Simulation summary

formula; symmetry; system; theory; volume [Å³ per atom]; lab value
ZrPdGe; P-62m; -; DFT (r2SCAN); 17.2; -
Ca3MgO4; Cmmm; -1.6% uniaxial strain along [001]; BEEF-vdW; 13.1; -
RbNa2H3; Immm; +0.75% uniaxial strain along [001]; hybrid DFT (HSE06); 18.6; -
TaPbSe2; P-6m2; -; MS-PBEl; 24.6; volume = 23.96 Å³/atom (diffraction)
MgAgGaSe3; Cm; -; DFT (r2SCAN); 25.4; -
Al4AsSb3; I-42m; -; DFT (r2SCAN); 27.6; -
ThNF; R-3m; -; SevenNet-0 (machine-learned potential); 15.8; -
BaZnGa; Imm2; -; r²SCAN+D3(BJ)+SOC; 25.4; -
NiAu3; P4/mmm; -; PET-OMat-S (machine-learned potential); 16.1; -
2H-SiC; -; -0.75% biaxial strain in the (11-20) plane; Tersoff (force field); 10.0; unstrained SiC (P63mc): volume = 10.34 Å³/atom (diffraction)
Cu2SiTe3; Imm2; -; HISS; 26.0; -
Ag4NiAu; P4/mmm; -; r²SCAN+rVV10; 15.8; -
ZrFeIrIn; F-43m; -; PET-OMat-S (machine-learned potential); 16.6; -
SrCaOTe; P63mc; -; DFT (r2SCAN); 28.2; -
YNi4Sn; Cmmm; -; MACE-MPA-0 (machine-learned potential); 15.4; -
HfZnGa2; P4/mmm; -; MS2; 15.9; -